ordered NaAlSe0.5S1.5 [C2] / GGA-PBEsol / compression modulus 34 GPa
CaLaMn4Ge4 [P4/mmm] / r2SCAN meta-GGA (remark: doubtful) / compression modulus 73 GPa
carbon disulfide [P42/mnm], at 1.5 GPa / r2SCAN+D3(BJ) / compression modulus 15 GPa
C4H6Te4 [P21/c] / rVV10 (remark: doubtful: the cells may differ in a second way, such as a distortion that only some of them made, so their differences needn't come from the stated change) / compression modulus 20 GPa
MgCa2GeN [P4/mmm] / GGA-PBEsol / compression modulus 66 GPa
Ag3Mo5 [C2/m] / PET-OMat-S (machine-learned potential) / compression modulus 177 GPa
Lu3PbC [Pm-3m] / PET-OMat-S (machine-learned potential) / compression modulus 86 GPa
ordered ZrIrGa0.5Al0.5 [P-6m2] / PET-OMAD-S (machine-learned potential) / compression modulus 145 GPa
VNbK2S4 [P-6m2] / GGA-PBEsol / compression modulus 77 GPa
Ac2SeTeF2 [P-3m1] / HSE06 hybrid DFT / compression modulus 75 GPa
CdNiLa2O6 [R-3] / CHGNet 0.3.0 (machine-learned potential) / compression modulus 132 GPa
neptunium [Pnma] / GGA-PBEsol / compression modulus 199 GPa; vs experiment: bulk modulus 118 GPa (295 K, energy-dispersive X-ray diffraction in a diamond anvil cell to 52 GPa)
InLuSr2Te4 [P2/m] / PET-OMat-S (machine-learned potential) / compression modulus 32 GPa
IrSr2H5 [I4mm] / DFT-LDA / compression modulus 52 GPa
Ag3PdSc4 [P4/mmm] / PET-OMAD-S (machine-learned potential) / compression modulus 91 GPa
CuCo4Ta [F-43m] / EAM (force field) / compression modulus 169 GPa
KLiTeBr4Cl2 [C2] / MACE-MPA-0+D3(BJ) (machine-learned potential) / compression modulus 16 GPa
Nb2Mg [I4/mmm] / r2SCAN meta-GGA / compression modulus 92 GPa
Bi2Hf6As [P-62m] / GGA-PBEsol / compression modulus 118 GPa
ZnAgPtPd [I4/mmm] / PET-OMAD-S (machine-learned potential) / compression modulus 162 GPa
Be2Hg2ZnTe5 [I-4m2] / MACE-MPA-0 (machine-learned potential) / compression modulus 47 GPa
Cs2NaInF6 [Fm-3m] / GGA-PBEsol / compression modulus 38 GPa
PtBiS [P213] / BEEF-vdW / compression modulus 84 GPa
ordered Ga0.2Al0.8As0.2Sb0.8 [Imm2] / PET-OMAD-S+D3(BJ) (machine-learned potential) / compression modulus 57 GPa